Simulation summary

Crystal	Space group	System	Theory	Remark	Result	experiment
trigonal CsKSeF6	P312, #149	-	PBEsol+D3(BJ)	-	formation energy -2.3 eV per atom	-
Sr2LuInTe4	Imma	C2/m order with 62% unlike pairs	PET-OMat-S (machine-learned potential)	-	bulk modulus 33 GPa	-
triclinic C10H9N3	P-1, #2	-	optB88-vdW	-	electron effective mass 5.21 electron masses	-
rock salt InAs	-	-	HSEsol	-	Poisson's ratio (Hill average) 0.317; longitudinal speed of sound in a polycrystal 4.173 km/s; transverse speed of sound in a polycrystal 2.162 km/s; elastic Debye temperature 256.4 K	InAs (F-43m): Poisson's ratio = 0.282 (isotropic average of measured elastic constants), longitudinal speed of sound = 4.28 km/s, transverse speed of sound = 2.35 km/s; InAs (sphalerite, F-43m): Debye temperature = 249 K
InGaSeTe	P-6m2	-	MACE-MPA-0+D3(BJ) (machine-learned potential)	-	shear modulus (Hill average) 15.17 GPa; Young's modulus (Hill average) 38.32 GPa; elastic constant C11 53.79 GPa; elastic constant C12 21.23 GPa; elastic constant C13 13.09 GPa; elastic constant C33 43.34 GPa	-
hexagonal ordered Ti0.5Zr0.5N	P-6m2, #187	-	DFT-HSE06	doubtful: it includes the strain energy of another functional's geometry	formation energy -1.7 eV per atom	-
tetragonal UAuSb2	P4/nmm, #129	biaxially strained by +1% in the (001) plane	SevenNet-0 (machine-learned potential)	-	volume 24 Å³ per atom	-
orthorhombic BaCdH4F8	F222, #22	constrained to the SrCdH4F8 lattice	DFT-PBEsol	-	calculated band gap 6.0 eV	-
tetragonal Sn2TiO4	P42/mbc, #135	+4.5% biaxial strain parallel to (001), zero out-of-plane strain	DFT-r2SCAN	-	calculated band gap 1.5 eV	Sn2TiO4 (P42/mbc): optical gap = 1.5 eV (roughly, the onset of the photovoltage, at an unstated temperature, by surface photovoltage spectroscopy, on a powder)
monoclinic Ti3V2N4	C2/m, #12	at a pressure of 12 GPa	PET-MAD-S 1.6 (machine-learned potential)	-	volume 9 Å³ per atom	-
zinc blende CdS	-	shear strain of +1.5% between the [110] and [001] directions	Stillinger-Weber (force field)	-	energy relative to the unstrained cell 0.813 meV/atom; shear stress 0.697 GPa	-
thortveitite-type Sc2Si2O7	-	at a pressure of 10 GPa	DFT-HSE06	-	calculated band gap 6.6 eV	-
trigonal MgTiF6	P-31c, #163	uniaxially strained by -3% along [0001]	DFT-r2SCAN	-	energy relative to the unstrained cell 3.942 meV/atom; uniaxial stress, positive in tension -3.127 GPa	-
Sr4As2ClBr	P-1	-	PET-MAD-S 1.6+D3(BJ) (machine-learned potential)	-	formation energy -2.0 eV per atom	-
cubic NbS2	Pa-3, #205	-	rVV10	-	density of states within about 0.4 eV of the Fermi level 1.050 states/eV per atom; shear modulus (Hill average) 33.94 GPa; Young's modulus (Hill average) 92.80 GPa; energy relative to the P63/mmc structure 350.9 meV/atom; Poisson's ratio (Hill average) 0.367; longitudinal speed of sound in a polycrystal 5.999 km/s	-
monoclinic PtTaNbTe6	Cm, #8	-	rVV10	-	formation energy -0.3 eV per atom	-
tetragonal TaMoN	P4/nmm, #129	+2% strain along [001], no Poisson relaxation	DFT-r2SCAN	-	mean distance to the nearest neighbour 2.213 Å; shortest distance from N to its first shell of neighbours 2.206 Å; longest distance from N to its first shell of neighbours 2.321 Å	-
Ag2FeCuP2O8	P-4	+1.5% uniaxial strain along [001]	SevenNet-0 (machine-learned potential)	doubtful: it relaxed to a cell whose proportions differ from the given one's by over 8%	energy relative to the unstrained cell 0.049 meV/atom; uniaxial stress, positive in tension 0.070 GPa	-
Sr2RhCdN	P4/mmm	on the lattice of Sr2RhZnN	DFT-PBEsol	-	bulk modulus 79 GPa	-
monoclinic Ta6O	C2/m, #12	at a pressure of 9 GPa	DFT-PBEsol	-	density of states within about 0.4 eV of the Fermi level 0.651 states/eV per atom	-
hexagonal Zr5Ge	P-62m, #189	-	MACE-MPA-0 (machine-learned potential)	-	lowest optical phonon at the zone centre (negative if imaginary) 67.27 cm⁻¹	-
BaHgPb	P63/mmc	-	SCAN	-	density of states within about 0.2 eV of the Fermi level 0.119 states/eV per atom	-
monoclinic Mg2MnCdSeTe3	Pm, #6	-	DFT-HSE06	not the ground state	calculated band gap 2.1 eV	-
monoclinic H4MnO2Cl2	C2/m, #12	uniaxially strained by +3% along [001]	mBJ	not the ground state	magnetic moment 0.6 μB per atom	-